Calculated properties

Compound; Symmetry; Theory; Result; expt.
gamma-magnesium orthogermanate; -; hybrid DFT (HSE06); computed band gap Eg 5.28 eV; Mg2GeO4 (spinel, Fd-3m): optical gap = 5.1 eV (film, spectroscopic ellipsometry)
ScCrVO7; R3, no. 146; r2SCAN+U; total magnetic moment per atom 0.00 μB per atom; -
Sr2MnPdSi; Cmcm; DFT (r2SCAN); total magnetic moment per atom 0.00 μB per atom; -
ZnNiO2; R-3m, no. 166; r2SCAN+U; "elastic shear modulus 85 GPa; elastic modulus 225 GPa"; -
thallium monotelluride; I4/mcm, no. 140; hybrid DFT (HSE06); V/N 34.4 Å³ per atom; TlTe (P42/nmc): volume = 31.97 Å³/atom (diffraction)
Cs2Hg3Te4; Ibam, no. 72; DFT (PBE); "volumetric mass density 6.19 g cm⁻³; formation energy with respect to competing phases -53 meV/atom; cohesion energy 1.82 eV per atom"; -
Ag2ZnCl4; P21/m, no. 11; DFT (r2SCAN); total magnetic moment per atom 0.00 μB per atom; -
Ca2MnSb2; Ibam; DFT (r2SCAN); "volumetric mass density 4.36 g cm⁻³; cohesion energy 3.47 eV per atom"; -